Calculated properties

compound & space group & functional & remark & bulk modulus [GPa] & expt. \\
\hline
CoCu4 & #166 & PET-OMat-S (machine-learned potential) & - & 151 & - \\
Zn4SSe2Te & Pm & Stillinger-Weber (force field) & - & 79 & - \\
rock-salt stannous telluride & - & DFT (PBE) & - & 41 & bulk modulus = 37.8 GPa (isotropic average of measured elastic constants) \\
CoCu3Al3 & #160 & EAM (force field) & doubtful: it relaxed to a cell whose proportions differ from the given one's by over 8% & 90 & - \\
CsLiTa2O6 & #160 & MACE-MPA-0 (machine-learned potential) & - & 110 & - \\
Mg3GaAs & Pm-3m & RPBE & - & 33 & - \\
Ba2ZrTiO6 & P4mm & rigid-ion Morse (force field) & doubtful & 171 & - \\
TiCuAl2 & P4/mmm & DFT (PBEsol) & - & 125 & - \\